Calculated properties

When PbSnOF2 (Pmmn) is calculated with DFT-PBEsol, the a-axis length is 7.955 Å, the b lattice parameter is 7.971 Å, the c-axis lattice parameter is 5.584 Å, the density is 7.127 g/cm3 and the average nearest-neighbour interatomic distance is 2.281 Å.
When Sn3SeTe2 (I4/mmm) is calculated with DFT-PBEsol, the a-axis length is 4.375 Å, the c-axis lattice parameter is 18.52 Å, the density is 6.465 g/cm3, the average nearest-neighbour interatomic distance is 3.028 Å, the shortest Se–neighbor distance in the first coordination shell is 2.960 Å and the longest Se bond length in the first coordination shell is 3.094 Å.
We ran DFT-PBEsol on ordered Sn1.5Ge1.5N4 (Pm) (biaxially strained by +0.75% in the (001) plane) and found that its a-axis length is 8.345 Å, its b lattice parameter is 3.270 Å, its c-axis lattice parameter is 8.439 Å, its density is 5.659 g/cm3, its average nearest-neighbour interatomic distance is 1.904 Å and its shortest Sn–neighbor distance in the first coordination shell is 1.993 Å.
We ran DFT (r2SCAN) on ZrGeSi2O8 (C2/m) (at p = 4 GPa) and found that its a-axis length is 8.719 Å, its b lattice parameter is 5.788 Å, its c-axis lattice parameter is 4.402 Å, its density is 5.205 g/cm3, its average nearest-neighbour interatomic distance is 1.815 Å and its shortest O–neighbor distance in the first coordination shell is 1.748 Å.
We ran DFT (r2SCAN) on ordered LiTa0.5Nb0.5O3 (Fm-3m) (at p = 7.5 GPa) and found that its a-axis length is 7.778 Å, its density is 5.417 g/cm3, its average nearest-neighbour interatomic distance is 2.104 Å, its shortest Li–neighbor distance in the first coordination shell is 2.750 Å, its longest Li bond length in the first coordination shell is 2.750 Å and its volume strain ε_V is -3.306 %.
When tungsten trioxide (WO3) (P1) (biaxially strained by -2.25% in the (001) plane) is calculated with DFT-PBE, the a-axis length is 7.227 Å, the b lattice parameter is 7.534 Å, the c-axis lattice parameter is 8.445 Å, the density is 5.968 g/cm3, the average nearest-neighbour interatomic distance is 1.827 Å and the shortest W–neighbor distance in the first coordination shell is 1.719 Å. Experiment gives unstrained WO3 (P21/c) a density of 7.16 g/cm³.
We ran DFT-PBEsol on ordered TiVSi1.5Ge0.5 (Pmm2) (uniaxial [001] strain of +1.5%) and found that its a-axis length is 3.433 Å, its b lattice parameter is 4.262 Å, its c-axis lattice parameter is 7.522 Å, its density is 5.348 g/cm3, its average nearest-neighbour interatomic distance is 2.509 Å and its shortest Ti–neighbor distance in the first coordination shell is 2.550 Å.
When GeSiC2 (P-6m2) is calculated with rev-vdW-DF2, the a-axis length is 3.168 Å, the c-axis lattice parameter is 6.931 Å, the density is 3.438 g/cm3 and the average nearest-neighbour interatomic distance is 1.829 Å.
When ordered Ba0.5Ca0.5HfO3 (Pm) (uniaxial [010] strain of +2.25%) is calculated with DFT-PBEsol, the a-axis length is 4.137 Å, the b lattice parameter is 5.949 Å, the c-axis lattice parameter is 5.780 Å, the density is 7.358 g/cm3, the average nearest-neighbour interatomic distance is 2.151 Å and the shortest Ba–neighbor distance in the first coordination shell is 2.823 Å.
When ordered P2S1.5Se1.5 (Cm) (biaxially strained by +2.4% in the (001) plane) is calculated with PBE+D3(BJ), the a-axis length is 13.11 Å, the b lattice parameter is 3.564 Å, the c-axis lattice parameter is 8.795 Å, the density is 3.697 g/cm3, the average nearest-neighbour interatomic distance is 2.319 Å and the shortest Se–neighbor distance in the first coordination shell is 2.316 Å.
We ran DFT-PBEsol on CuZr (Cm) (-3% biaxial strain in the (010) plane) and found that its a-axis length is 6.242 Å, its b lattice parameter is 8.410 Å, its c-axis lattice parameter is 5.142 Å, its density is 7.859 g/cm3, its average nearest-neighbour interatomic distance is 2.614 Å and its shortest Zr–neighbor distance in the first coordination shell is 2.627 Å. Measurements on unstrained CuZr (amorphous, metallic glass) find a density of 7.33 g/cm³.
When ordered Ta0.4Nb0.6N (P-6m2) (biaxially strained by -0.75% in the (0001) plane) is calculated with DFT-PBE, the a-axis length is 2.935 Å, the c-axis lattice parameter is 14.48 Å, the density is 10.92 g/cm3, the average nearest-neighbour interatomic distance is 2.226 Å, the shortest Nb–neighbor distance in the first coordination shell is 2.228 Å and the longest Nb bond length in the first coordination shell is 2.236 Å.
When CrTiO2Cl2 (Pmm2) is calculated with rVV10, the a-axis length is 3.285 Å, the b lattice parameter is 3.877 Å, the c-axis lattice parameter is 7.809 Å, the density is 3.384 g/cm3 and the average nearest-neighbour interatomic distance is 2.128 Å.
When zinc metastannate (ZnSnO3) (R32) (biaxially strained by +2% in the (0001) plane) is calculated with DFT-PBEsol, the a-axis length is 5.383 Å, the c-axis lattice parameter is 13.97 Å, the density is 6.593 g/cm3, the average nearest-neighbour interatomic distance is 2.052 Å, the shortest Sn–neighbor distance in the first coordination shell is 2.054 Å and the longest Sn bond length in the first coordination shell is 2.155 Å.
We ran DFT-PBEsol on ZnNaHBr2 (Pmmm) (at p = 10 GPa) and found that its a-axis length is 3.330 Å, its b lattice parameter is 3.490 Å, its c-axis lattice parameter is 7.011 Å, its density is 5.078 g/cm3, its average nearest-neighbour interatomic distance is 2.274 Å and its shortest Na–neighbor distance in the first coordination shell is 2.907 Å.
We ran DFT (r2SCAN) on GaNaTe2 (I4/mcm) (at p = 1 GPa) and found that its a-axis length is 8.125 Å, its c-axis lattice parameter is 6.797 Å, its density is 5.151 g/cm3, its average nearest-neighbour interatomic distance is 2.831 Å and its avg. NN distance at the Ga site (4 neighbors) is 2.641 Å. When GaNaTe2 (I4/mcm) at ambient pressure is measured, a = 8.22 Å.